Computed values

| compound | space group | case | measured | method | remark | result |
|---|---|---|---|---|---|---|
| intermetallic Mo<sub>2</sub>CuAl | I4/mmm, #139 | constrained to the V<sub>2</sub>CuAl lattice | - | HSE06 | - | theoretical band gap 0.00 eV |
| intermetallic YAgGa | P6<sub>3</sub>/mmc, #194 | - | - | r²SCAN | - | theoretical band gap 0.00 eV |
| Ta2P3 | P-6m2 | on the lattice of Mo2P3 | - | HSE06 | - | density of states within about 0.2 eV of the Fermi level 0.434 states/eV per atom |
| ordered HgTe<sub>0.25</sub>S<sub>0.75</sub> | P-43m, #215 | - | - | SOGGA11 | - | shear modulus (Hill average) 15.84 GPa; Young's modulus (Hill average) 41.31 GPa; highest zone-centre vibration of the computed cell 211.2 cm⁻¹; energy of mixing from HgTe and HgS in the F-43m structure 24.97 meV/atom; Poisson's ratio (Hill average) 0.304; longitudinal speed of sound in a polycrystal 2.868 km/s |
| Mo<sub>2</sub>BP | P6<sub>3</sub>/mmc, #194 | - | - | OFR2 | - | energy of formation -0.42 eV/atom |
| intermetallic Ca<sub>2</sub>La<sub>4</sub>Co<sub>3</sub>Ni | Cm, #8 | - | - | vdW-DF-cx | doubtful: it includes the strain energy of another functional's geometry | energy of formation 0.01 eV/atom |
| Cd2SnGeAs4 | I-42m | - | - | PET-MAD-S 1.6 (machine-learned potential) | - | shear modulus (Hill average) 26.59 GPa; Young's modulus (Hill average) 69.07 GPa; elastic constant C11 78.16 GPa; elastic constant C12 45.28 GPa; elastic constant C13 45.88 GPa; elastic constant C33 85.43 GPa |
| strontium silver platinum silicide SrAgPtSi<sub>2</sub> | I-4m2, #119 | - | - | r²SCAN | - | energy of formation -0.58 eV/atom |
| strontium copper oxide SrCuO<sub>2</sub> | Cmcm, #63 | shear strain of +2.4% between the [010] and [001] directions | unstrained SrCuO2 (Cmcm): band gap 1.42 eV (single crystal, 300 K, polarized absorption) | PBEsol | - | theoretical band gap 0.00 eV |
| CaMgZn | I4mm | on the lattice of CaMgCu | - | r²SCAN | - | theoretical band gap 0.00 eV |
| ScZn2 | P6/mmm | - | - | LDA | without LO-TO splitting | top optical phonon 236 cm-1 |
| glaserite-type Cs<sub>3</sub>NaMo<sub>2</sub>O<sub>8</sub> | - | - | formation enthalpy -3000 kJ/mol for Cs3NaMo2O8 (glaserite type, powder, 298.15 K, solution calorimetry in 2 M HNO3) | r²SCAN | - | energy of formation -2.28 eV/atom |